First-principles data

[rev-vdW-DF2] monoclinic NbSnS4 (niobium tin sulfide) [C2/m, monoclinic]: volume per atom = 21.6 A^3/atom
[MS-B86bl] tetragonal intermetallic Ti5Rh3 [P4/mmm, tetragonal] (remark: doubtful: it includes the strain energy of another functional's geometry): formation energy per atom = -0.70 eV per atom
[WC] orthorhombic SnPtS2Te2 [Imm2, orthorhombic], +1% [010] uniaxial strain: electronic DOS in a window of about ±0.4 eV centered on the Fermi energy = 0.248 states/eV per atom
[r2SCANh] hexagonal SrHSeBr [P63mc, hexagonal]: calculated E_gap = 4.26 eV
[r²SCAN] La2Fe2O3S2 [I4/mmm], +1.2% uniaxial strain along [110]: lattice parameter along the a axis = 4.043 Å, c = 17.90 Å, density = 5.692 g cm⁻³, mean nearest-neighbor separation = 2.307 Å, shortest O–neighbor distance in the first coordination shell = 2.022 Å, maximum first-shell O–neighbour separation r_max = 2.369 Å; vs experiment: unstrained La2Fe2O3S2 (tetragonal layered oxychalcogenide, I4/mmm): a = 4.045, c = 17.904 Å (290 K, neutron powder diffraction)
[HSE] monoclinic ZrPt2Se5Te [Cm, monoclinic]: calculated E_gap = 0.92 eV
[r²SCAN] orthorhombic Mg2Cu5O7 (magnesium copper oxide) [Imm2, orthorhombic]: magnetic moment per atom = 0.36 μB per atom
[r²SCAN] open-framework Si (Si24), +1.6% uniaxial deformation along [001], cell otherwise fixed: electron band mass = 0.29 mₑ; vs experiment: unstrained Si (phase not stated): electron mass = 0.19 m_e (light electrons (smaller of two masses))
[HSE] monoclinic intermetallic TiRh2Al5 [Cm, monoclinic], +1.6% uniaxial deformation along [001], cell otherwise fixed: electronic DOS in a window of about ±0.2 eV centered on the Fermi energy = 0.375 states/eV per atom
[HSE12s] triclinic C10H24Cu2N4O8 [P-1, triclinic], external pressure of 4 GPa (remark: not the ground state): reciprocal of the direction-averaged inverse hole effective mass = 1.848 mₑ, largest local magnetic moment (spin contribution) = 0.787 μ_B
[PBEsol+DMFT] monoclinic Y5Rh2O12 (yttrium rhodium oxide) [C2/m, monoclinic], external pressure of 4 GPa: largest lasting magnetic moment of any d shell in the paramagnetic regime = 0.867 μ_B, highest instantaneous on-site magnetic moment of the d electrons = 1.543 μ_B
[r²SCAN] Cu4Se3 [I41/amd]: volume per atom = 22.3 A^3/atom
[GGA-PBEsol] tetragonal Cu2CoHfSe4 (copper cobalt hafnium selenide) [I-42m, tetragonal]: formation energy per atom = -0.37 eV per atom
[MACE-MPA-0 (machine-learned potential)] Heusler TiCu2Al, -2.4% (111) biaxial strain: volume per atom = 13.3 A^3/atom; vs experiment: unstrained TiCu2Al (Fm-3m): volume = 13.66 Å³/atom (diffraction)
[HSE] trigonal TiMoTaO6 (titanium molybdenum tantalum oxide) [P-31c, trigonal], +3% uniaxial deformation along [11-20], cell otherwise fixed: magnetic moment per atom = 0.33 μB per atom
[MACE-MPA-0 (machine-learned potential)] rhombohedral intermetallic Sc4RuAu2Ga [R-3m, rhombohedral]: G_Hill = 35.92 GPa, Young's modulus (Voigt–Reuss–Hill average) = 95.19 GPa, single-crystal elastic constant C11 = 142.6 GPa, single-crystal elastic constant C12 = 70.51 GPa, single-crystal elastic constant C13 = 57.59 GPa, single-crystal elastic constant C33 = 160.5 GPa